Simulation summary

hybrid DFT (HSE06) run on iron gold fluoride FeAuF6 (space group #148), (10-10) biaxial strain, ε = -0.8% finished: maximum spin magnetic moment on a single atom = 4.190 Bohr magnetons, strain energy per atom = 0.377 meV atom⁻¹, direction-averaged in-plane stress σip (positive for tension) = -0.510 GPa
r2SCAN+rVV10 run on chromium silicon telluride (space group #148) finished: maximum spin magnetic moment on a single atom = 3.311 Bohr magnetons; vs measured: ordered moment = 2.8 μB (rhombohedral van der Waals layered, single crystal, for Cr, 2 K, isothermal magnetization)
DFT (r2SCAN) run on calcium iron iodide CaFe2I6 (space group #12), using the PbFe2I6 cell parameters finished: maximum spin magnetic moment on a single atom = 3.587 Bohr magnetons
DFT (PBEsol) run on cesium sodium cerium chloride CsNa2CeCl6 (space group #146) finished: maximum spin magnetic moment on a single atom = 0.975 Bohr magnetons
DFT (LDA) run on K2MnCl4Br2 (space group #139), (001) biaxial strain, ε = -1.2% finished: maximum spin magnetic moment on a single atom = 2.746 Bohr magnetons
r2SCAN-L run on lanthanum iron zinc oxide La2FeZnO6 (space group #148), 5 GPa finished: maximum spin magnetic moment on a single atom = 1.686 Bohr magnetons
DFT (r2SCAN) run on EuOH (space group R-3m), -4.5% biaxial strain in the (0001) plane, other dimensions held finished: maximum spin magnetic moment on a single atom = 6.022 Bohr magnetons, strain energy per atom = 51.81 meV atom⁻¹, direction-averaged in-plane stress σip (positive for tension) = -15.19 GPa
rMS-RPBEl run on CsKMnF2Cl4 (space group I-4m2) finished: maximum spin magnetic moment on a single atom = 2.901 Bohr magnetons
vdW-DF-cx run on hafnium vanadium molybdenum oxide HfV2MoO6 (space group #146) (remark: doubtful) finished: maximum spin magnetic moment on a single atom = 1.862 Bohr magnetons
DFT (r2SCAN) run on europium dicarbide (space group #139), ε_biax = +3% in the (001) plane, all other strains zero finished: maximum spin magnetic moment on a single atom = 6.670 Bohr magnetons, strain energy per atom = 12.33 meV atom⁻¹, direction-averaged in-plane stress σip (positive for tension) = 3.657 GPa
optPBE-vdW run on CuCrO2 (space group Cmcm), -3% uniaxial strain along [100] finished: maximum spin magnetic moment on a single atom = 2.715 Bohr magnetons, strain energy per atom = 6.782 meV atom⁻¹, uniaxial stress (+ tensile, − compressive) = -6.275 GPa; vs measured: unstrained CuCrO2 (R-3m): ordered moment = 2.8 μB (single crystal, for Cr, 5 K, neutron diffraction)
LDA+U run on CuC2N2S2 (space group P-1) finished: maximum spin magnetic moment on a single atom = 0.399 Bohr magnetons; vs measured: ordered moment = 0.3 μB (for Cu, at 1.4 K, by neutron diffraction, on a powder)